Computed values

According to hybrid DFT (HSE06), rock-salt AsSc has a theoretical bandgap of 0.00 eV. Experimentally, AsSc (Fm-3m) has a band gap of 0 eV (metallic, no gap). According to hybrid DFT (HSE06), CoNi in P2/m, #10 has a theoretical bandgap of 0.00 eV.